Computed values

| compound | space group | case | theory | remark | result | measured |
|---|---|---|---|---|---|---|
| AgLiPbSe₂ | P2/c | - | BEEF-vdW | - | calculated smallest direct gap 1.435 eV | - |
| ilmenite-type magnesium metagermanate | - | -1.5% [11̄00] uniaxial strain, lateral dimensions fixed | DD-RSH-CAM | - | calculated smallest direct gap 8.074 eV | unstrained MgGeO3 (Pbca): optical gap 5.68 eV (polycrystal, 295 K, diffuse reflectance) |
| C₈H₁₀N₁₄O₄ | P1̄ | under biaxial strain of +2% in the (001) plane | r2SCAN+D4 | - | calculated smallest direct gap 2.391 eV | - |
| Al₄GeO₄ | Cmc2₁ | - | HSE06 | - | calculated smallest direct gap 3.547 eV | - |
| Ag₂BaC₂O₆ | P3̄ | - | DD-r2SCANH | - | calculated smallest direct gap 6.238 eV | - |
| Pb4GeS5 | I4 | -2.4% biaxial strain in the (001) plane, other dimensions held | HSE06 | - | calculated smallest direct gap 0.903 eV; median energy of the optical transitions 3.379 eV | - |
| Pb3SSe2 | P-3m1 | +1.5% biaxial strain in the (0001) plane, other dimensions held | PBEsol0 | - | calculated smallest direct gap 1.300 eV | - |
| BeCu₂Se₃SiTe | P1 | - | HSE06 | - | calculated smallest direct gap 2.017 eV | - |
| AgCdSbSe₂ | P2₁/m | - | PBEsol | doubtful: the gap is so narrow that the bands may be crossed or inverted | calculated smallest direct gap 0.145 eV | - |
| O₉Pb₃Ti₂Zr | P4/mmm | at 3 gigapascals | HSE06 | - | calculated smallest direct gap 2.751 eV | - |
| Cs2NaCoC6N6 | Fm-3m | +1.2% biaxial strain in the (001) plane | DD-r2SCANH | - | calculated smallest direct gap 9.955 eV | - |
| monoclinic Ba₂BiO₆Ta | - | uniaxially strained by +0.75% along [001] | evGW0@PBEsol | - | calculated smallest direct gap 3.607 eV; median energy of the optical transitions 8.034 eV | Ba2BiO6Ta (R-3): band gap 3.2 eV (film, 40 nm, optical absorption) |